First-principles data

DFT-r2SCAN predicts that RbCdInIBr₅ (#1) has a volume of 38.2 Å³/atom. PET-OMat-S (machine-learned potential) gives Mg₃SSe₂ (#71) a volume of 19.9 Å³/atom. DFT-HSE06 predicts that rhombohedral lanthanum aluminate (#167) has a volume of 10.8 Å³/atom. Experiment gives LaAlO3 (R-3c) a volume of 11.05 Å³/atom (diffraction). DFT-r2SCAN predicts that BaLa₂Co (#164) has a volume of 37.0 Å³/atom. DFT-r2SCAN gives SnSi₂Ge₆C (#8) a volume of 20.8 Å³/atom. EAM (force field) gives Pt₇Au₂ (#162) a volume of 16.2 Å³/atom. DFT-r2SCAN predicts that La₅Ag₄Zn (#123) has a volume of 27.5 Å³/atom. PET-MAD-S 1.6 (machine-learned potential) gives HfTi₃As₂P₂ (#156) a volume of 16.8 Å³/atom. PET-MAD-S 1.6 (machine-learned potential) gives La₃Al₂Ga₂ (#71) a volume of 26.6 Å³/atom. DFT-HSE06 gives Li₃Hg₂In₃Se₆S₂ (#1) a volume of 26.2 Å³/atom. DFT-PBEsol predicts that MgZr2In (I4/mmm) has a volume of 21.1 Å³/atom. DFT-HSE06 predicts that Ba₃SiS₃O₂ (#35) has a volume of 25.7 Å³/atom. DFT-PBEsol gives HfNiGe2 (P4/nmm) a volume of 15.5 Å³/atom. PET-OMAD-S (machine-learned potential) gives Zn₂CdHgAs₈ (#21) a volume of 22.9 Å³/atom. PET-MAD-S 1.6 (machine-learned potential) gives Pd₂Au₈Al (#12) a volume of 16.9 Å³/atom. DFT-PBEsol gives Au2Ni3Sn2 (R-3m) a volume of 15.4 Å³/atom.